Calculated properties

compound, symmetry, system, measured, functional, volume per atom [Å3/atom]
WSiC2, P3m1, +2.25% biaxial strain in the (0001) plane, -, PET-OMat-S (machine-learned potential), 12
ZrNb3Si4, "Pm, #6", under 2 GPa pressure, -, LDA, 15
zinc blende cadmium sulphide, -, uniaxially strained by -2% along [001], unstrained CdS (F-43m): volume 24.81 Å³/atom (diffraction), r²SCAN, 25
Ba2SnTiO6, "P4/mmm, #123", -, -, PET-MAD-S 1.6 (machine-learned potential), 13
BaSr2Ti3O9, "P4/mmm, #123", -, -, r²SCAN, 12
GeHf2N4, "Pm, #6", -, -, PET-OMat-S (machine-learned potential), 15
HfZr3CN3, Amm2, -2.4% uniaxial strain along [001], -, r²SCAN, 12
InGa2N3, P3m1, -, -, GGA-PBEsol, 13
α-aluminium fluoride, -, -, volume 10.92 Å³/atom (diffraction), LDA, 10
LaSnAlTiO6, "F-43m, #216", -, -, GGA-PBEsol, 11
cubic perovskite CaNbO3, -, -, -, LDA, 13
rutile (titanium dioxide), -, +1.5% isotropic strain within the (001) plane, unstrained TiO2 (P42/mnm): volume 10.41 Å³/atom (diffraction), Buckingham (force field), 10